[PBE] Mn3Ni3P2Sb (No. 174), under biaxial strain of +1.2% in the (0001) plane: magnetization M = 0.80 μB per atom
[PBE] MgLa2CrO6 (R-3): magnetization M = 0.20 μB per atom
[LDA] Ba2CoO6W (No. 225): magnetization M = 0.30 μB per atom [observed: saturation moment per atom = 0.21 μB (in a saturating field, 1.6 K, pulsed-field magnetization)]
[LDA] MnPTe3 (C2/m), -3% biaxial strain in the (001) plane: magnetization M = 0.00 μB per atom
[PBE] Co2FeMnNi4 (No. 115): magnetization M = 1.40 μB per atom
[HSE06] CuZnO2 (P3m1): magnetization M = 0.25 μB per atom
[LDA] CoSb2O6 (P42/mnm): magnetization M = 0.34 μB per atom
[PBE] M23C6-type C6Cr21Mo2: magnetization M = 0.00 μB per atom
[PW91] CrRh3 (No. 221): magnetization M = 0.31 μB per atom
[PBEsol] Hf2MoNbO8 (Amm2): magnetization M = 0.08 μB per atom
[AM05] Heusler FeNi2Si (No. 225): magnetization M = 0.76 μB per atom
[LDA] VGe3 (Pm-3n): magnetization M = 0.35 μB per atom
[PBE] MoTi (No. 123): magnetization M = 0.12 μB per atom
[PBE+D3(BJ)] CdCu2O6Sn3 (No. 99): magnetization M = 0.02 μB per atom
[PBEsol] CrO3Ti (No. 161): magnetization M = 0.40 μB per atom
[PBE] Mn3NiAs (P4/mmm) (remark: not the ground state): magnetization M = 2.15 μB per atom
[PBE+D3(BJ)] CrS4V (No. 10), -4.5% (001) biaxial strain, out-of-plane dimension fixed: magnetization M = 0.00 μB per atom
[PBE] Co2LiSn6 (No. 127): magnetization M = 0.00 μB per atom
[r2SCAN] Mn2PSbSe6, isolated sheet (remark: not the ground state): magnetization M = 0.80 μB per atom
[r2SCAN] MnMoOsZr (No. 119): magnetization M = 0.00 μB per atom
[PBE] FeSiZr (No. 62): magnetization M = 0.00 μB per atom
[PBE] O7Pb3Ru2 (No. 139) (remark: doubtful): magnetization M = 0.16 μB per atom
[PBE] RuCo2Ni3Si3 (Amm2), on the lattice of RuPd2Ni3Si3: magnetization M = 0.20 μB per atom
[PBE] BeMn2S2Se (No. 156), with the lattice vectors of BeZn2S2Se: magnetization M = 1.59 μB per atom